{"compound": "IrAl₃", "space_group": "P6₃/mmc", "method": "DFT-PBEsol", "volumetric mass density [g cm⁻³]": 7.43, "energy relative to the most stable decomposition products [meV atom⁻¹]": 12, "DOS at EF [per eV per atom]": 0.25}
{"compound": "GaSiO₃", "space_group": "P-31m", "method": "DFT (r2SCAN)", "volumetric mass density [g cm⁻³]": 4.24, "energy relative to the most stable decomposition products [meV atom⁻¹]": 59, "cohesive energy [eV atom⁻¹]": 5.67}
{"compound": "CaSc₂S₄", "space_group": "Pnma", "system": "(100) surface plane", "method": "r²SCAN+rVV10", "surface energy σ [J m-2]": 0.7}
{"compound": "Pb5Zr2Ti3O15", "space_group": "Pmm2", "method": "DD-r²SCANH with spin-orbit coupling", "DD-r2SCANH minimum direct gap minus fundamental gap [eV]": 0.19}
{"compound": "Ca₃Lu₄O₉", "space_group": "R3", "system": "(0001) surface plane", "method": "DFT (r2SCAN)", "remark": "may be polar", "surface energy σ [J m-2]": 1.5}
{"compound": "2H beta-gallium monoselenide", "method": "Boltzmann equation in r²SCAN+rVV10", "fractional contribution of intermode tunnelling to κph at T = 300 K from the phonon Boltzmann equation in r2SCAN [%]": 0.21, "lattice thermal conductivity anisotropy ratio κ_max/κ_min at 300 K (BTE, r2SCAN)": 15.09, "lattice thermal conductivity along the least conductive direction at 300 K (BTE, r2SCAN) [W/m·K]": 1.76, "average phonon linewidth-to-frequency ratio at 300 K from the Boltzmann transport equation with r2SCAN [%]": 0.71, "κl,avg (300 K, phonon BTE, r2SCAN) [W/m·K]": 18.29, "measured": "GaSe (P-6m2): thermal conductivity = 16.2 W/(m K) (single crystal, in the basal plane, 300 K, read from curves of Guseinov & Rasulov 1966)"}
{"compound": "La₂NiOsO₆", "space_group": "R-3", "method": "DFT (r2SCAN)", "G-modulus [GPa]": 67, "Young's modulus E [GPa]": 179}
{"compound": "tetradymite-type Sb₂Te₂Se", "space_group": "R-3m", "method": "HSE06+D3", "enthalpy of formation [eV atom⁻¹]": -0.2}